crystal; experiment; theory; stiffness matrix element C33 [GPa]; stiffness matrix element C44 [GPa]; stiffness matrix element C66 [GPa]
2H-GaS; C33 35.8 GPa (β, single crystal, Brillouin scattering), C44 9.8 GPa (Brillouin scattering by Polian et al.), C66 44.3 GPa (Brillouin scattering by Polian et al.); PBE0; 2.1; 0.9; 41.1